Computed values

sinoite (Si2ON2) by derived from r²SCAN and from AFQMC on cohesion (with the RPA's size correction) → volumetric cohesive energy from auxiliary-field quantum Monte Carlo 0.525 eV/Å³
Li2CoBr2Cl2 (Imma) by r²SCAN+rVV10 → E_f -1.45 eV/atom
GdBO3 (P21/c) by r²SCAN → K0 114 GPa [expt.: GdBO3 (monoclinic pseudo-vaterite, C2/c): bulk modulus = 170 GPa (nanostructure, 300 K, synchrotron powder XRD in diamond anvil cell)]
Rb3VO4 (I-43m) by r²SCAN → magnetization M 0.00 μB per atom